First-principles data

With HSE06+D3, we obtain for trigonal Tl2Se (thallium(I) selenide) (P-3m1, trigonal) a cell volume per atom of 30.4 A^3/atom. Calculations on rhombohedral Zr2Al4C5 (R-3m, rhombohedral) with DFT-r2SCAN yield a cell volume per atom of 12.0 A^3/atom. Experimentally, Zr2Al4C5 (R3m) has a volume of 11.86 Å³/atom (diffraction). With DFT-r2SCAN, we obtain for cubic Tb2Ge2O7 (terbium pyrogermanate) (Fd-3m, cubic) a cell volume per atom of 11.2 A^3/atom. In experiments on Tb2Ge2O7 (P41212), the volume is 13.32 Å³/atom (diffraction). Calculations on monoclinic BiP5 (P2_1, monoclinic) with DFT-r2SCAN yield a cell volume per atom of 22.5 A^3/atom.